Calculated properties

r2SCAN meta-GGA gives NiZr<sub>2</sub>S<sub>4</sub> (Pm) a V/N of 19.4 Å^3/atom.

r2SCAN meta-GGA gives LaThN<sub>2</sub> (P6<sub>3</sub>/mmc) a V/N of 18.0 Å^3/atom.

r2SCAN meta-GGA predicts that Mg<sub>2</sub>Hf<sub>5</sub>Sn<sub>3</sub>B<sub>6</sub> (R3m) has a V/N of 15.6 Å^3/atom.

r2SCAN+rVV10 predicts that BaMgZnI6 (Pc) has a V/N of 38.7 Å^3/atom.

r2SCAN meta-GGA gives Ba<sub>5</sub>Nb<sub>2</sub>O<sub>10</sub> (Pm) a V/N of 17.2 Å^3/atom.

r2SCAN meta-GGA gives Ta<sub>2</sub>SiAs<sub>2</sub> (I-4m2) a V/N of 16.6 Å^3/atom.

r2SCAN meta-GGA predicts that SrRu<sub>2</sub>C<sub>2</sub> (Fddd) has a V/N of 14.1 Å^3/atom.

r2SCAN meta-GGA gives Rb<sub>3</sub>Mg(PH<sub>2</sub>)<sub>2</sub>(PO<sub>4</sub>) (P-1) a V/N of 21.4 Å^3/atom.

r2SCAN meta-GGA predicts that BaIr4Al4 (P4/nmm) has a V/N of 17.5 Å^3/atom.

r2SCAN+rVV10 predicts that 1T-tantalum carbosulfide has a V/N of 16.0 Å^3/atom.

r2SCAN meta-GGA gives Y<sub>2</sub>BrF<sub>5</sub> (P2<sub>1</sub>/c) a V/N of 15.2 Å^3/atom.

r2SCAN+rVV10 predicts that CuThNSe (P4/nmm) has a V/N of 17.8 Å^3/atom.

GGA-PBEsol gives Cu<sub>2</sub>Be (I4/mmm) a V/N of 10.1 Å^3/atom.

r2SCAN meta-GGA gives hexagonal rhenium diboride a V/N of 9.1 Å^3/atom. Measurements on ReB2 (P63/mmc) find a volume of 9.08 Å³/atom (diffraction).

HSE06 hybrid DFT predicts that Cu<sub>4</sub>AuSc<sub>5</sub>O<sub>10</sub> (C2/m) has a V/N of 13.0 Å^3/atom.

r2SCAN+rVV10 gives HgZn<sub>2</sub>F<sub>6</sub> (Pbcn) a V/N of 12.3 Å^3/atom.

r2SCAN+rVV10 predicts that Li<sub>4</sub>Re<sub>4</sub>O<sub>7</sub>SeF<sub>16</sub> (Pma2) (non-spin-polarized) has a V/N of 12.8 Å^3/atom.

r2SCAN+rVV10 gives Li3TaO4 (I4/mmm) a V/N of 8.8 Å^3/atom. When Li3TaO4 (C2/c) is measured, the volume is 9.43 Å³/atom (293 K, diffraction).

r2SCAN+rVV10 predicts that thallium(I) metavanadate (TlVO<sub>3</sub>) (Pbcm) has a V/N of 16.1 Å^3/atom.

r2SCAN meta-GGA gives Dy<sub>2</sub>Ni<sub>2</sub>Al (Immm) a V/N of 18.4 Å^3/atom.

HSE06+D3 predicts that CdGa<sub>2</sub>Se<sub>2</sub>S<sub>2</sub> (C2) has a V/N of 23.3 Å^3/atom.

r2SCAN meta-GGA gives ditantalum silicide (Ta<sub>2</sub>Si) (I4/mcm) a V/N of 16.0 Å^3/atom.

r2SCAN meta-GGA predicts that CsLiY2O4 (R-3m) has a V/N of 15.3 Å^3/atom.

r2SCAN meta-GGA predicts that Hf<sub>2</sub>SnN MAX phase has a V/N of 16.6 Å^3/atom.

r2SCAN+rVV10 gives Ba3PN (P21/c) a V/N of 29.6 Å^3/atom.

GGA-PBE gives BaLa<sub>5</sub>Sb<sub>3</sub> (I4/mmm) a V/N of 34.6 Å^3/atom.

r2SCAN+D4 gives ThPBr (R-3m) a V/N of 31.1 Å^3/atom.

vdW-DF-cx predicts that Li<sub>2</sub>PdCl<sub>6</sub> (C2/m) has a V/N of 21.3 Å^3/atom.

r2SCAN meta-GGA gives NaVO3·H2O (Pna21) a V/N of 11.2 Å^3/atom.

r2SCAN meta-GGA predicts that AuTl (P4/nmm) has a V/N of 25.6 Å^3/atom.

r2SCAN+rVV10 gives Nb<sub>2</sub>SiTe<sub>2</sub> (R3m) a V/N of 22.5 Å^3/atom.

r2SCAN meta-GGA gives pretulite (scandium orthophosphate) a V/N of 10.5 Å^3/atom. As measured, it has a volume of 10.50 Å³/atom (diffraction).